{"compound": "tetragonal Nb2Te", "space_group": "P4/nmm, No. 129", "method": "rVV10", "mean atomic volume [Å^3/atom]": 22.4}
{"compound": "hexagonal NaIrS2", "space_group": "P63/mmc, No. 194", "method": "DD-r²SCANH", "theoretical E_g (direct) [eV]": 1.908}
{"compound": "orthorhombic Cs2SrI3Cl", "space_group": "Immm, No. 71", "method": "DFT-r2SCAN", "D_calc [g/cm^3]": 3.596, "avg. NN distance r_NN [Å]": 3.290, "a-axis length [Å]": 5.631, "b-axis lattice constant [Å]": 6.363, "unit cell dimension c [Å]": 19.84, "average Sr-site bond length (2 nearest neighbors) [Å]": 2.816}
{"compound": "rhombohedral copper aluminum telluride", "space_group": "R3m, No. 160", "system": "+4.5% uniaxial deformation along [1-100], cell otherwise fixed", "method": "DFT-r2SCAN", "DOS near E_F (about ±0.2 eV) [states/eV per atom]": 0.073, "E_strained − E_unstrained [meV/atom]": 15.02, "tension-positive uniaxial stress [GPa]": 3.756}
{"compound": "monoclinic Bi2AlO4F", "space_group": "C2/m, No. 12", "method": "DFT-r2SCAN", "static relative permittivity": 38.3}
{"compound": "trigonal HfZrS2Te2", "space_group": "P-3m1, No. 164", "system": "+1.5% equibiaxial strain in (0001), other strain components zero", "method": "LDA (VWN)", "DOS near E_F (about ±0.2 eV) [states/eV per atom]": 0.321}
{"compound": "tetragonal BiOBr", "space_group": "P4/nmm", "method": "DFT-HSE06", "remark": "doubtful: it relaxed to a cell whose proportions differ from the given one's by over 8%", "theoretical E_g (direct) [eV]": 3.717, "measured": "smallest direct gap 3.0 eV (293 K, optical absorption)"}
{"compound": "Ti4Se7S", "space_group": "Cm", "method": "DFT-r2SCAN", "remark": "doubtful: it includes the strain energy of another functional's geometry", "E_form [eV atom⁻¹]": -1.32}
{"compound": "Se2I", "space_group": "C2/m", "method": "DFT (LDA)", "remark": "without LO-TO splitting", "highest optical phonon frequency at Γ [1/cm]": 238}
{"compound": "Ag2Bi2SeSF4", "space_group": "Amm2", "method": "DFT-PBEsol", "mean atomic volume [Å^3/atom]": 20.3}
{"compound": "Hf2S2SeTe", "space_group": "P3m1", "method": "DFT (LDA)", "DOS near E_F (about ±0.2 eV) [states/eV per atom]": 0.256}
{"compound": "orthorhombic TiNi3", "space_group": "Fmmm, No. 69", "method": "DFT-HSE06", "mean atomic volume [Å^3/atom]": 11.4, "measured": "TiNi3 (P63/mmc): volume 11.67 Å³/atom (diffraction)"}
{"compound": "monoclinic Be2Zn2STe3", "space_group": "Pm, No. 6", "method": "OFR2", "reciprocal of the direction-averaged inverse hole effective mass [m_e]": 0.300}
{"compound": "monoclinic SrZrAsPO8", "space_group": "Cm, No. 8", "method": "optB88-vdW", "remark": "doubtful: it includes the strain energy of another functional's geometry", "E_form [eV atom⁻¹]": -2.71}
{"compound": "hexagonal Sc3CoAl3Si2", "space_group": "P-62m, No. 189", "method": "MACE-MPA-0 (machine-learned potential)", "remark": "without LO-TO splitting", "highest optical phonon frequency at Γ [1/cm]": 336}
{"compound": "trigonal NbSnS2Se2", "space_group": "P-3m1, No. 164", "system": "+1.2% (0001) biaxial strain", "method": "rVV10", "mean atomic volume [Å^3/atom]": 23.4}
{"compound": "HfNb2Mo3", "space_group": "P4/mmm", "method": "PET-OMAD-S (machine-learned potential)", "mean atomic volume [Å^3/atom]": 16.8}
{"compound": "rhombohedral AsSeCl", "space_group": "R3m, No. 160", "method": "rev-vdW-DF2", "incompressibility [GPa]": 30}
{"compound": "trigonal KRhS2", "space_group": "P-3m1, No. 164", "method": "DFT (LDA)", "reciprocal of the direction-averaged inverse hole effective mass [m_e]": 1.273}
{"compound": "tetragonal LaNi2P2", "space_group": "I4/mmm, No. 139", "system": "+2% (001) biaxial strain", "method": "DFT-r2SCAN", "bulk resistivity × MFP, c direction [10⁻¹⁶ Ω m²]": 12.78, "E_strained − E_unstrained [meV/atom]": 8.011, "average in-plane normal stress (+ tensile, − compressive) [GPa]": 4.233}
{"compound": "rhombohedral In2Al5As4P3", "space_group": "R3m, No. 160", "method": "DFT-PBEsol", "theoretical E_g (direct) [eV]": 1.097}
{"compound": "orthorhombic NbVWSi6", "space_group": "Fmm2, No. 42", "method": "DFT-r2SCAN", "λ_ep": 0.235, "300 K electron mean free path [nm]": 11.90}
{"compound": "orthorhombic SrCaPt2Ge2Si4", "space_group": "Amm2, No. 38", "method": "r²SCAN-L", "mean atomic volume [Å^3/atom]": 19.1}
{"compound": "tetragonal HfTiMoPt", "space_group": "I4/mmm, No. 139", "method": "DFT-HSE06", "E_form [eV atom⁻¹]": -0.65}